formula	symmetry	method	remark	enthalpy of formation [eV per atom]	measured
IrZr	Cmcm	DFT (PBEsol)	-	-0.78	-
ordered HgS$_{0.25}$Se$_{0.75}$	R3m	SCAN	doubtful: it includes the strain energy of another functional's geometry	-0.18	-
In$_2$SSc$_2$	R$\bar{3}$m	hybrid DFT (HSE06)	-	-1.00	-
CaAg2Cu4	I4/mmm	r2SCAN+D4	doubtful: it includes the strain energy of another functional's geometry	0.04	-
InMn	P6/mmm	SevenNet-0 (machine-learned potential)	-	0.16	-
CoRh$_7$	Fm$\bar{3}$m	DFT (PBEsol)	not the ground state	0.03	-
Li2S	Pnma	r2SCAN+D3(BJ)-ATM	-	-1.52	Li2S (Fm-3m): formation enthalpy -441.4 kJ/mol (298 K)
Mo$_2$Si$_4$VZr	Pmm2	r2SCAN+D3(BJ)+SOC	doubtful: it includes the strain energy of another functional's geometry	-0.27	-
ordered ScAl$_{0.5}$In$_{0.5}$O$_3$	P2$_1$/c	hybrid DFT (HSE06)	-	-2.96	-
BaCu$_2$S$_2$	P$\bar{3}$m1	PET-OMAD-S (machine-learned potential)	-	-0.92	-
LuGaNb2O8	Cm	r2SCAN+D3(BJ)-ATM	doubtful: it includes the strain energy of another functional's geometry	-2.92	-
BaLaZn$_4$	F$\bar{4}$3m	AM05	-	-0.15	-
Sr2ZnCd3Pb2Si2	C2	hybrid DFT (HSE06)	-	-0.19	-
AlMgO$_4$Sc	R3m	DFT (PBEsol)	-	-3.16	-
InSc$_2$Zr	Pmm2	OFR2	-	-0.24	-
ordered CuS$_{0.5}$Te$_{0.5}$	R3m	mBEEF	-	-0.13	-
InPd$_9$Sb$_2$	P$\bar{3}$m1	MACE-MPA-0 (machine-learned potential)	-	-0.43	-
MoNbPd$_4$	Pmmm	PET-OMAD-S (machine-learned potential)	-	-0.31	-
Al$_2$NP	Pmc2$_1$	r2SCAN+D3(BJ)	-	-1.02	-
Ga$_2$S$_4$Sb	I4/m	hybrid DFT (HSE06)	-	-0.46	-
Mo$_2$S$_5$SeTi	P3m1	rVV10	-	-1.00	-
GeHf	Fm$\bar{3}$m	RPA@r2SCAN	-	-0.56	-
Ag$_2$Mn	P4/nmm	hybrid DFT (HSE06)	not the ground state; doubtful	0.06	-
AgInZr$_2$	Cmmm	DFT (r2SCAN)	-	-0.22	-